| Crystal | Symmetry | Case | observed | Functional | Remark | Result |
|---|---|---|---|---|---|---|
| rhombohedral TaS2 | R-3m, no. 166 | - | - | r2SCAN+D3(BJ) | - | bulk modulus 50 GPa |
| orthorhombic Lu3Bi3Al2N | Fmm2, no. 42 | - | - | PBEsol | doubtful: a label or description may not fit the structure that was computed | first-shell ⟨d⟩ at the Bi site 3.157 Å |
| orthorhombic CO2 | Pbcn, no. 60 | - | - | DD-PBE0 | - | calculated Eg 12.04 eV |
| Ba2Mg2Sb3 | C2/m | +0.5% uniaxial strain along [001] | - | PET-OMat-S (machine-learned potential) | - | volume 35.2 Å3/atom |
| trigonal Cd7BeS6Se2 | P3m1, no. 156 | - | - | DD-RSH-CAM | - | calculated lowest direct band-gap energy E_dir 2.028 eV |
| WCo8 | I4/mmm | - | - | PBEsol | without LO-TO splitting | highest phonon wavenumber at q = 0 (without LO–TO splitting) 292 1/cm |
| hexagonal FeWP2 | P-6m2, no. 187 | - | - | r2SCAN | - | E_f -0.29 eV per atom |
| trigonal HfMo2CrN4 | P3m1, no. 156 | - | - | MACE-MPA-0 (machine-learned potential) | without LO-TO splitting | highest phonon wavenumber at q = 0 (without LO–TO splitting) 549 1/cm |
| trigonal Zr3S2Se2Te2 | P3m1, no. 156 | on the lattice of Mo3S2Se2Te2 | - | TASK | - | near-Fermi-level density of states (DOS, window half-width ≈ 0.2 eV) 0.506 states/eV per atom |
| monoclinic Zr2SnSSe5 | Cm, no. 8 | - | - | PET-MAD-S 1.6+D3(BJ) (machine-learned potential) | - | E_f -1.20 eV per atom |
| SbScO3 | R3m | - | - | vdW-DF-cx | doubtful: it includes the strain energy of another functional's geometry | E_f -2.56 eV per atom |
| orthorhombic Cd2PtO4 | Cmmm, no. 65 | - | - | WC | - | Debye temperature from elastic wave velocities 332.5 K |
| orthorhombic ordered Ga0.625Al0.375Bi | Amm2, no. 38 | on the lattice of Ga5Al3Sb8 | - | r2SCAN | - | near-Fermi-level density of states (DOS, window half-width ≈ 0.4 eV) 0.044 states/eV per atom |
| rhombohedral ZrTa3C3Si | R3m, no. 160 | - | - | r2SCAN | - | lattice constant a 3.174 Å; unit-cell edge length c 35.85 Å; density ρ 11.12 g cm⁻³; average nearest-neighbor distance ⟨dNN⟩ 2.275 Å |
| tetragonal Y4Pt4GaSn | P4/mbm, no. 127 | - | - | r2SCAN | - | volume 21.6 Å3/atom |
| tetragonal Ti4Ru | I4/m, no. 87 | - | - | SevenNet-0 (machine-learned potential) | - | elastic modulus C44 31.79 GPa; isotropic Poisson ratio (VRH) 0.414; longitudinal sound velocity vl (polycrystalline) 5.214 km/s; isotropic aggregate VS 2.001 km/s; Debye temperature from elastic wave velocities 267.4 K |
| orthorhombic Co3Ge | Cmcm, no. 63 | spins ferromagnetic | - | PBEsol | - | E_f -0.17 eV per atom |
| hexagonal AuRhS2 | P63/mmc, no. 194 | - | - | N12 | - | frequency of the lowest Γ-point optical mode (negative values denote imaginary frequencies) 33.43 1/cm |
| trigonal PbHg3SSe3 | P3m1, no. 156 | - | - | HSE06 | - | density ρ 7.243 g cm⁻³; average nearest-neighbor distance ⟨dNN⟩ 2.676 Å; lattice constant a 4.341 Å; unit-cell edge length c 15.14 Å; mean bond length between the Hg site and its 4 nearest neighbours 2.659 Å |
| monoclinic Ca4Sn2S3O5 | Pm, no. 6 | +1% biaxial strain in the (001) plane, other dimensions held | - | r2SCAN | - | energy difference ΔE with respect to the unstrained lattice 1.813 meV atom⁻¹; mean in-plane stress σ∥ (positive = tensile) 1.889 GPa |
| rhombohedral PbCd3S3Se | R3m, no. 160 | - | - | PBEsol | - | volume 27.8 Å3/atom |
| MnCr6Ga6 | Immm | - | - | PBEsol | - | volume 13.8 Å3/atom |
| Ta2MoO6 | P-31m | - | - | HSE03 | - | magnetization M 0.44 μB per atom |
| monoclinic RhSnTe | P21/c, no. 14 | at 1.5 GPa | - | M05-2X | - | calculated lowest direct band-gap energy E_dir 2.734 eV |
| cubic LaZn5 | F-43m, no. 216 | - | - | PBEsol | - | near-Fermi-level density of states (DOS, window half-width ≈ 0.2 eV) 0.417 states/eV per atom |
| tetragonal Fe3GeO4 | I-42m, no. 121 | at 6 GPa | - | PBEsol | not the ground state | near-Fermi-level density of states (DOS, window half-width ≈ 0.2 eV) 0.682 states/eV per atom; spin polarization ratio near the Fermi energy -96.15 %; largest local magnetic moment (spin contribution) 3.358 μ_B |
| Ba2ScBiO6 | R-3 | - | - | HSE06 | - | calculated lowest direct band-gap energy E_dir 3.661 eV |
| monoclinic KAg2AuS2 | C2/c, no. 15 | - | - | PBEsol | - | E_f -0.40 eV per atom |
| orthorhombic In3B3N4As2 | Amm2, no. 38 | - | - | SCAN+rVV10 | - | E_f -0.02 eV per atom |
| trigonal ZrPt2Se3Te3 | P3m1, no. 156 | - | - | optB88-vdW | - | near-Fermi-level density of states (DOS, window half-width ≈ 0.2 eV) 0.277 states/eV per atom |
| CH7N7O4 | Pc | at 1.5 GPa | CH7N7O4 (Pc): a = 3.599 Å (single crystal, 293 K, single-crystal X-ray diffraction, on the paper's own axes) | HSE06+D3 | - | lattice constant a 3.347 Å; b lattice parameter 7.180 Å; unit-cell edge length c 13.55 Å; density ρ 1.856 g cm⁻³; average nearest-neighbor distance ⟨dNN⟩ 1.113 Å; shortest N–neighbor distance in the first coordination shell 1.007 Å |
| rutile VO2 | P42/mnm | +2.4% uniaxial strain along [110] | - | PBEsol | - | magnetization M 0.32 μB per atom |